## tungsten(VI) oxide [P21/c]
r²SCAN results
energy of formation: -2.32 eV per atom
measured: WO3 (yellow, P21/c): formation enthalpy = -200.8 kcal/mol (298 K)

## BiK3Cl6 [P42/m]
HSE06 results
calculated least direct gap: 4.93 eV

## Tl2CdSnTe4 [I-42m], (110) surface, atoms: as cut
r2SCAN+rVV10 results
semilocal ionisation energy: 3.59 eV
semilocal electron affinity: 3.34 eV

## Bi2NiLi [P-3m1], (10-13) facet, no spin
r²SCAN results
surface energy: 0.53 J/m²

## SrTa2O6 [Pnma]
HSE06 results
remark: without LO-TO splitting
top optical phonon: 926 cm⁻¹

## CuAl [Pm-3m], (110) surface
r²SCAN results
surface energy: 0.83 J/m²

## Ga3IrTi2 [P63/mmc], no spin
r²SCAN results
volume: 15.1 Å³ per atom

## Rh2Mg9Ba [I41/amd]
r²SCAN results
volume: 22.3 Å³ per atom

## rubidium indium molybdate [P-3m1]
HSE06 results
volume: 19.3 Å³ per atom
measured: volume = 18.62 Å³/atom (diffraction)

## barium hexagallate [P63mc]
r²SCAN results
density: 6.31 g/cm³
energy above competing phases: 0 meV/atom
cohesive energy: 4.99 eV/atom

## Ni5Mn2Ge [P4/mmm], (112) facet
the study of adsorption in BEEF-vdW (on RPBE's structures) results
spread of the adsorption energy of O over BEEF-vdW's ensemble: 0.23 eV

## CdAg2GeTe4 [I-4]
HSE06 results
calculated band gap: 0.84 eV

## ordered Ga0.5Al0.5As0.5P0.5 [R3m]
HSE06 results
calculated least direct gap: 2.10 eV
calculated band gap with spin-orbit coupling: 2.01 eV

## Pd4Mn [I4/m], (001) facet
r²SCAN results
surface energy: 1.71 J/m²

## SnTiPb18O22 [I4], (112) facet
r2SCAN+rVV10 results
remark: may be polar
surface energy: 0.61 J/m²

## SrGaAlSe4 [P4/nbm]
r2SCAN+rVV10, without spin-orbit coupling, at 300 K results
density-of-states mass of the electrons: 0.35 mₑ
density-of-states mass of the holes: 2.69 mₑ

## NbZr8Si7O32 [I-4]
PBE0 results
remark: the magnetic order is undecided
net moment: 0.02 μB per atom

## CuPd2Ca [I4/mmm], (114) facet
r²SCAN results
surface energy: 0.90 J/m²

## TlPr3N [Pm-3m], (210) facet
r²SCAN results
work function: 2.77 eV

## TiNi4GeO8 [F-43m]
r2SCAN+U+rVV10 results
shear modulus: 80 GPa
Young's modulus: 213 GPa

## Ga2GeSe [I-42d]
r2SCAN, averaged at 300 K, over all directions results
mean hole mass: 0.52 mₑ

## VAlCa2O5 [Ima2]
r²SCAN results
volume: 11.9 Å³ per atom

## TiHf2O6 [P42/mnm], (110) facet
r²SCAN results
semilocal electron affinity: 4.47 eV
semilocal ionisation energy: 7.53 eV

## PaB4 [P4/mbm], (211) facet
r2SCAN+rVV10 results
surface energy: 2.52 J/m²

## Ba7Sr8BiO2(O2)15 [P1]
r²SCAN results
remark: the magnetic order is undecided
net moment: 0.02 μB per atom

## Y6FeSb2 [P-62m]
r²SCAN results
energy of formation: -0.64 eV per atom

## Ni2Fe7 [P-3m1], (11-20) facet
r²SCAN results
work function: 4.81 eV

## Nb2SmN4 [Cmcm], (111) facet
r²SCAN results
surface energy: 1.50 J/m²

## monoclinic TaBiBa2O6, (111) facet
r²SCAN results
ionization potential: 5.62 eV

## MoP4 [C2/c]
r²SCAN results
elongation of the equilibrium shape: 1.15
flatness of the equilibrium shape: 1.001
share of the equilibrium shape on its main form of face: 42 %
mean surface energy of the equilibrium shape: 1.11 J/m²
formation energy of a 5 nm particle: -0.242 eV per atom
sphericity of the equilibrium shape: 0.90

## Ti4N5 [I4/m], (130) facet
r²SCAN results
work function: 3.72 eV

## Rb2AsS3 [C2/m], neutral S vacancy defect (VS)
r²SCAN results
change of the net moment by a vacancy: 0.00 μB